First-principles data

2H-WTe2, 2D slab, layer number N = 1; optB88-vdW; calculated smallest direct gap: 0.969 eV
In2TeSe (#8), 2D slab, layer number N = 1; HSE06@PBE; calculated smallest direct gap: 2.130 eV
(100)-oriented Ga5P4As surface (#44), 7.9 Å slab; DFT-LDA; calculated smallest direct gap: 1.155 eV [experiment: GaP0.8As0.2 (alloy, F-43m): smallest direct gap = 2.44 eV (polycrystal, 1e+17 carriers per cm³, 300 K, electroreflectance)]
(0001)-oriented α-quartz SiO2 surface (#152), 9.1 Å slab; DFT (PBE); calculated smallest direct gap: 3.697 eV [experiment: bulk SiO2 (P42/mnm): optical gap = 8.75 eV (single crystal, 290 K, optical absorption threshold)]
(0001)-oriented GaP surface (#166), 6.3 Å slab; PBEsol+D3+SOC; calculated smallest direct gap: 1.779 eV [experiment: bulk GaP (F-43m): smallest direct gap = 2.78 eV (298 K, at zone centre)]
(110)-oriented Nowotny–Juza LiZnP surface, 6.1 Å slab; PBE0@PBE; calculated smallest direct gap: 2.776 eV
(010)-oriented polar orthorhombic HfO2 surface (#29), 15.0 Å slab; HSE06@PBE; calculated smallest direct gap: 5.455 eV [experiment: bulk HfO2 (phase not stated): smallest direct gap = 5.9 eV]
(100)-oriented SiGeO4 surface (#113), 6.5 Å slab; HSE06@PBE; calculated smallest direct gap: 4.666 eV
GaGeTe (R-3m), sheet, 1 layer; hybrid DFT (HSE06); calculated smallest direct gap: 1.659 eV
InScNP (R3m); hybrid DFT (HSE06); calculated smallest direct gap: 1.376 eV
InGaAl2O6 (#164); HSE06@PBE; calculated smallest direct gap: 4.509 eV
CsCaBr3 (#194); PBE0@PBE; calculated smallest direct gap: 6.393 eV
Al2AsBi (P3m1), (11-20) surface, 4.2 Å film; hybrid DFT (HSE06); calculated smallest direct gap: 2.219 eV
K4BePAs (#160); DFT-LDA; calculated smallest direct gap: 0.856 eV
(110)-oriented chalcopyrite CuInSe2 surface (#122), 8.2 Å slab; revPBE+D3; calculated smallest direct gap: 0.729 eV [experiment: bulk CuInSe2 (I-42d): band gap = 1.04 eV (298 K)]
ZrTiO4 (P21), (001) surface, 10.1 Å film; vdW-DF-cx; calculated smallest direct gap: 2.700 eV [experiment: bulk ZrTiO4 (alloy, Pbcn): band gap = 3.65 eV (diffuse reflectance at room temperature)]
CdSiBi2 (I-42d), (110) surface, 4.6 Å film; HSEsol; calculated smallest direct gap: 0.821 eV
NiPtO4 (P2/m); rev-vdW-DF2; calculated smallest direct gap: 0.433 eV
AlCl3 (C2/m), sheet, 1 layer; HSE06@PBE; calculated smallest direct gap: 7.110 eV
(001)-oriented ScLuO3 surface (#12), 5.9 Å slab; DFT (PBE); calculated smallest direct gap: 3.759 eV
(100)-oriented Ga3PSb2 surface (#119), 4.2 Å slab; DFT (PBE); calculated smallest direct gap: 0.594 eV
(11-20)-oriented GaAlN2 surface (#156), 4.7 Å slab; DFT-LDA; calculated smallest direct gap: 1.621 eV
MgGeN2 (#156); hybrid DFT (HSE06); calculated smallest direct gap: 1.262 eV [experiment: MgGeN2 (Pna21): band gap = 4.28 eV (film, optical transmittance)]
Cd2SSe (P63mc); HSE06@PBE; calculated smallest direct gap: 1.526 eV
Ge4S2SeTe (#8); HSE06@PBE; calculated smallest direct gap: 1.282 eV
beta-Ga2O3 (C2/m), (100) surface, 18.2 Å film; PBE0@PBE; calculated smallest direct gap: 4.407 eV [experiment: bulk Ga2O3 (β, C2/m): smallest direct gap = 4.9 eV (ARPES)]
SnPtSe4 (#12), 2D slab, layer number N = 1; optB88-vdW; calculated smallest direct gap: 1.205 eV
Ga2Al2P3Cl3 (#5); HSE06@PBE; calculated smallest direct gap: 1.979 eV
(11-20)-oriented BiSb surface (#160), 4.4 Å slab; DFT (PBEsol) (remark: doubtful: the gap is so narrow that the bands may be crossed or inverted); calculated smallest direct gap: 0.429 eV
CaBiS2F (#129), 2D slab, 2L; r2SCAN+D3(BJ)-ATM; calculated smallest direct gap: 0.822 eV
GeSb2SeTe3 (#8), 2D slab, 2L; r2SCAN+rVV10 (remark: doubtful: the gap is so narrow that the bands may be crossed or inverted); calculated smallest direct gap: 0.110 eV
ZrGeO4 (#88); optB88-vdW; calculated smallest direct gap: 3.741 eV